Calculated properties

PBE+D3(BJ) predicts that orthorhombic ordered Hg0.5Zn0.5Se0.5Te0.5 in Pmm2 has a V/N of 25 Å^3/atom.
PET-OMat-S (machine-learned potential) predicts that cubic perovskite BaTiO3 (ε_biax = +2.4% in the (001) plane) has a V/N of 14 Å^3/atom. Measurements on unstrained BaTiO3 (Pm-3m) find a volume of 13.61 Å³/atom (diffraction).
PBE+rVV10L predicts that PtAu in R-3m has a V/N of 16 Å^3/atom.
GGA-PBE gives CsCl-type CoSi in Pm-3m (+1.2% biaxial strain in the (111) plane) a V/N of 11 Å^3/atom.
GGA-PBE gives rhombohedral Si3C in R3m a V/N of 15 Å^3/atom.
GGA-PBEsol gives monoclinic PdSeS in P2_1/c a V/N of 20 Å^3/atom.
WC gives hexagonal MoP a V/N of 14 Å^3/atom. Experimentally, it has a volume of 14.35 Å³/atom (diffraction).
r²SCAN predicts that trigonal Ru3SiGe4 in P3m1 has a V/N of 18 Å^3/atom.
r²SCAN predicts that cubic PbCaTiZrO6 in F-43m has a V/N of 13 Å^3/atom.
GGA-PBE gives NbV2In in Ama2 (+0.75% biaxial strain in the (001) plane) a V/N of 17 Å^3/atom.
SevenNet-l3i5 (machine-learned potential) predicts that monoclinic MgZn2O3 in Cc has a V/N of 12 Å^3/atom.
r2SCAN+D4 gives orthorhombic BiInS2Te in Imm2 a V/N of 34 Å^3/atom.